DFT (LDA) run on Hg2CdTe3 (C2), +1.2% biaxial strain in the (001) plane finished: energy relative to the unstrained cell = 1.227 meV/atom, mean in-plane stress, positive in tension = 0.558 GPa
DFT-PBE run on CdHgSeTe (P3m1) finished: bulk modulus = 38 GPa
vdW-DF2 run on carbon (C) (R-3m), +1% uniaxial strain along [1-100] finished: energy relative to the unstrained cell = 2.708 meV/atom, uniaxial stress, positive in tension = 9.279 GPa
HSE03 run on CsRbSnI6 (F-43m) finished: calculated smallest direct gap = 0.495 eV
DFT-PBEsol run on In3Al2GaSe4Te2, nanosheet, +3% uniaxial strain along a shortest lattice vector, other dimensions held finished: mean electron effective mass = 0.20 electron masses
DFT-PBE run on GST124 (GeSb2Te4), nanosheet, +4% uniaxial strain along a shortest lattice vector, other dimensions held finished: mean distance to the nearest neighbour = 2.984 Å, height between the outermost atoms = 10.94 Å, shortest distance from Ge to its first shell of neighbours = 2.827 Å, longest distance from Ge to its first shell of neighbours = 2.876 Å
DFT-PBEsol run on ordered Cd0.2Zn0.8S (R3m), +1.5% uniaxial strain along [0001] finished: volume = 20.4 Å³ per atom
DFT-r2SCAN run on NaMnPbO4 (Cmcm) finished: largest spin moment on one atom = 1.760 μB
rev-vdW-DF2 run on FeBi (Cmcm) (remark: not the ground state) finished: calculated band gap = 0.00 eV
DFT-PBE run on ZnSe (P63/mmc) finished: volume = 19.5 Å³ per atom [measured: ZnSe (F-43m): volume 22.76 Å³/atom (diffraction)]
DFT-r2SCAN run on Li2SrSnS4 (I-42m), at 2 GPa finished: static dielectric constant = 9.4
PET-OMAD-S (machine-learned potential) run on TiPtSiGe (Pmc21), +4.5% biaxial strain in the (001) plane, other dimensions held (remark: doubtful: it relaxed to a cell whose proportions differ from the given one's by over 8%) finished: energy relative to the unstrained cell = 55.28 meV/atom, mean in-plane stress, positive in tension = 11.34 GPa
DFT-PBE run on ordered MnS0.5Te0.5 (Pm) finished: volume = 25.3 Å³ per atom
DFT-PBEsol run on LiCrS2 (C2/m), +1% uniaxial strain along [001], other dimensions held finished: net magnetic moment = 0.00 μB per atom
DFT-PBEsol run on Tl3AsS3 (R3m), +4.5% shear strain between [0001] and [11-20] finished: mean electron effective mass = 0.31 electron masses
DFT-PBE run on LaNi2As2 (P4/nmm), -3.6% biaxial strain in the (001) plane, other dimensions held finished: mean distance to the nearest neighbour = 2.521 Å, shortest distance from Ni to its first shell of neighbours = 2.357 Å, longest distance from Ni to its first shell of neighbours = 2.395 Å
DFT-PBEsol run on IrRhCo2 (Cm), -1% uniaxial strain along [010] finished: volume = 12.1 Å³ per atom
PBE0@PBE run on ordered Hf0.75Zr0.25O2 (Amm2) finished: calculated band gap = 7.15 eV
LDA (VWN)+SOC run on NbSSe, sheet finished: density of states within about 0.2 eV of the Fermi level = 0.892 states/eV per atom
BLYP run on Sc3Ga2N5 (I4/mmm) (remark: doubtful: it includes the strain energy of another functional's geometry) finished: formation energy = -1.22 eV per atom
DFT-PBE run on SnGe6SeTe6 (Cm), +3% uniaxial strain along [100] finished: mean electron effective mass = 0.25 electron masses
DFT-PBEsol run on MgZn5O6 (P3m1) finished: volume = 11.9 Å³ per atom
DFT-r2SCAN run on ordered PbSe0.5Te0.5 (Cm) finished: density = 7.967 g/cm³, mean distance to the nearest neighbour = 3.050 Å, lattice constant a = 14.94 Å, lattice constant b = 4.493 Å, lattice constant c = 12.83 Å, β of the conventional cell = 115.6 °
PBE+D3(BJ) run on InSbSeTe2 (R3m) finished: volume = 29.0 Å³ per atom
MACE-MPA-0+D3(BJ) (machine-learned potential) run on In2GaAlO6 (Cm) finished: shear modulus (Hill average) = 48.21 GPa, Young's modulus (Hill average) = 125.4 GPa
DFT-PBE run on La2YTaO7 (Cmmm) (remark: doubtful) finished: mean electron effective mass = 0.95 electron masses
vdW-DF-C09 run on MgSnS3 (R3m), on the lattice of MnSnS3 finished: density of states within about 0.2 eV of the Fermi level = 0.381 states/eV per atom
rev-vdW-DF2 run on Pb3P2As4Cl4 (P3m1) finished: volume = 26.7 Å³ per atom
DFT-PBEsol run on Hf3GeO8 (P-4m2) finished: formation energy = -2.94 eV per atom
CHGNet 0.3.0 (machine-learned potential) run on hcp lithium (P63/mmc) finished: volume = 20.6 Å³ per atom [measured: volume 21.34 Å³/atom (78 K, diffraction)]
DFT-r2SCAN run on Ba2HgB2O6 (R-3m) (remark: doubtful) finished: hole mass (harmonic mean over directions) = 1.366 m_e
PET-OMAD-S (machine-learned potential) run on ordered Hf0.5Zr0.5Se2 (P-4m2), at 2 GPa (remark: without LO-TO splitting) finished: highest zone-center phonon frequency = 241 cm⁻¹